Calculated properties

Measurements on SrNb2O6 (P21/c) find a band gap of 4.18 eV (powder, UV-vis diffuse reflectance absorption edge). RS-DDH gives SrNb2O6 [P21/c] a theoretical widest gap near the Fermi level of 4.911 eV and a theoretical gap between filled and empty levels of 4.911 eV.
HSE06 hybrid DFT predicts that monoclinic K2TeSe3 [P21/c] has a theoretical widest gap near the Fermi level of 2.632 eV and a theoretical gap between filled and empty levels of 2.632 eV.
Experimentally, undoped Zn2BiVO6 (P-1) has a band gap of 2.4 eV (powder, diffuse reflectance). HSE06 hybrid DFT gives the point defect Ti(Bi) in triclinic Zn2BiVO6 [P-1] (1 in 4) a theoretical widest gap near the Fermi level of 2.432 eV, a theoretical gap between filled and empty levels of 2.432 eV, a net spin moment of the cell of 1 μB and a largest spin moment on one atom of 0.772 μB.
DFT-LDA gives the neutral point defect V(S) (3-fold site) in monoclinic Tl2ZrS3 [P21/m] (24-atom cell) a theoretical widest gap near the Fermi level of 0.725 eV and a theoretical gap between filled and empty levels of 0.018 eV.
DD-r2SCANH predicts that monoclinic CdZn6O7 [C2] has a theoretical widest gap near the Fermi level of 2.618 eV and a theoretical gap between filled and empty levels of 2.618 eV.
HSE06 hybrid DFT gives the neutral point defect H(i) in cubic Cs2SiH6 [Fm-3m] (36-atom cell) a theoretical widest gap near the Fermi level of 2.407 eV, a theoretical gap between filled and empty levels of 0.752 eV, a net spin moment of the cell of 1 μB and a largest spin moment on one atom of 0.101 μB.
N12-SX predicts that a neutral As interstitial in BeAs2 [P21/c] (48-atom cell) has a theoretical widest gap near the Fermi level of 1.023 eV, a theoretical gap between filled and empty levels of 1.023 eV, a net spin moment of the cell of 1 μB and a largest spin moment on one atom of 0.340 μB.
r2SCAN+SOC gives the point defect Bi(W) in monoclinic WAlO4 [C2/m] (1 in 8) a theoretical widest gap near the Fermi level of 0.564 eV and a theoretical gap between filled and empty levels of 0.000 eV.
r2SCAN meta-GGA gives the neutral point defect V(Se) (next to 2 Mg, 3 Na and 1 Zr) in monoclinic Na2MgZrSe4 [P2/m] (32-atom cell) a theoretical widest gap near the Fermi level of 1.629 eV and a theoretical gap between filled and empty levels of 0.091 eV.
HSE06 hybrid DFT predicts that the neutral point defect V(Se) (site 1 of 6) in triclinic Ge8SSe6Te [P1] (32-atom cell) has a theoretical widest gap near the Fermi level of 0.250 eV and a theoretical gap between filled and empty levels of 0.000 eV.
PBEsol0 gives the neutral point defect V(Pd) in tetragonal CsKPdH4 [I-4m2] (56-atom cell) a theoretical widest gap near the Fermi level of 3.507 eV and a theoretical gap between filled and empty levels of 3.507 eV.
HSE06 hybrid DFT gives the point defect As(S) (next to 1 Hf, 1 Sn and 1 Zr) in monoclinic HfZrSn2S8 [C2/m] (1 in 32) a theoretical widest gap near the Fermi level of 0.838 eV, a theoretical gap between filled and empty levels of 0.838 eV, a net spin moment of the cell of 1 μB and a largest spin moment on one atom of 0.437 μB.
HSE06 hybrid DFT predicts that Cr substituting for V (site 1 of 3) in TiV3O8 [Pm] (1 in 6) (remark: doubtful) has a theoretical widest gap near the Fermi level of 2.160 eV.
DFT (PBEsol) gives orthorhombic K2P3 [Fmmm] a theoretical widest gap near the Fermi level of 0.570 eV and a theoretical gap between filled and empty levels of 0.570 eV.
HLE17 predicts that the point defect Co(Si) in K2NiF4-type dicalcium silicate (1 in 5) has a theoretical widest gap near the Fermi level of 1.788 eV and a theoretical gap between filled and empty levels of 0.000 eV.
r2SCAN meta-GGA predicts that rhombohedral potassium niobate [R3m] has a theoretical widest gap near the Fermi level of 2.740 eV and a theoretical gap between filled and empty levels of 2.740 eV.
HSE06 hybrid DFT gives rhombohedral Y2Sc4AlN7 [R-3m] a theoretical widest gap near the Fermi level of 1.010 eV and a theoretical gap between filled and empty levels of 1.010 eV.
In the lab, Si0.8Ge0.2 (alloy, amorphous) shows an optical gap of 1.62 eV (film, hydrogenated (a-Si1-xGex:H), glow discharge). rev-vdW-DF2 gives As substituting for Ge in GeSi4 [I41/a] (1 in 8) a theoretical widest gap near the Fermi level of 0.636 eV and a theoretical gap between filled and empty levels of 0.000 eV.
HSE06 hybrid DFT gives the neutral point defect V(Ag) (site 2 of 2) in monoclinic Sc3PdAg3O8 [C2/m] (30-atom cell) a theoretical widest gap near the Fermi level of 1.927 eV, a theoretical gap between filled and empty levels of 0.000 eV, a net spin moment of the cell of 1 μB and a largest spin moment on one atom of 0.165 μB.
Measurements on SnSe (Pnma) find a band gap of 0.8 eV (orthorhombic layered (GeS type), single crystal, 300 K, optical reflectance). rev-vdW-DF2 predicts that alpha-tin selenide [Pnma] has a theoretical widest gap near the Fermi level of 0.626 eV and a theoretical gap between filled and empty levels of 0.626 eV.
HSE06 hybrid DFT predicts that monoclinic SnSi2Ge3 [Pm] has a theoretical widest gap near the Fermi level of 0.726 eV and a theoretical gap between filled and empty levels of 0.726 eV.
DD-r2SCANH gives palmierite-type Ba3Nb2O8 [R-3m] a theoretical widest gap near the Fermi level of 7.511 eV and a theoretical gap between filled and empty levels of 7.511 eV.
TASK gives monoclinic NaO2Br [P21/c] a theoretical widest gap near the Fermi level of 3.134 eV and a theoretical gap between filled and empty levels of 3.134 eV.
When undoped BaO (NaCl structure, Fm-3m) is measured, the band gap is 3.98 eV (2 K, direct, at X). EV93 gives P substituting for O in rock-salt BaO [Fm-3m] (1 in 16) a theoretical widest gap near the Fermi level of 1.862 eV and a theoretical gap between filled and empty levels of 0.000 eV.